{"compound": "tetragonal MnSb2", "space_group": "I4/mcm, no. 140", "method": "HSE06 hybrid DFT", "DOS within ~0.2 eV of EF [states/eV per atom]": 0.370, "largest atomic spin magnetic moment [Bohr magnetons]": 4.333, "experiment": "MnSb2 (Pnnm): ordered moment 2.7 μB (for Mn, 4 K, powder neutron diffraction)"}